{"formula": "Ru4GeSi3", "sg": "R3", "xc": "PBE", "formation energy [eV per atom]": -0.51}
{"formula": "HfSeTe", "sg": "P2/m", "case": "sheet, 2 layers", "xc": "HSEsol", "calculated band gap [eV]": 0.00}
{"formula": "hexagonal calcium copper phosphide (CaCuP)", "sg": "P6_3/mmc", "xc": "r2SCAN", "lattice constant a [Å]": 4.014, "lattice constant c [Å]": 7.900, "density [g/cm³]": 4.054, "mean distance to the nearest neighbour [Å]": 2.560, "shortest distance between two atoms [Å]": 2.318, "experiment": "a = 4.06, c = 7.811 Å (powder XRD)"}
{"formula": "trigonal Cd2HgSeTe2", "sg": "P3m1", "xc": "PBEsol", "volume [Å³ per atom]": 32.4}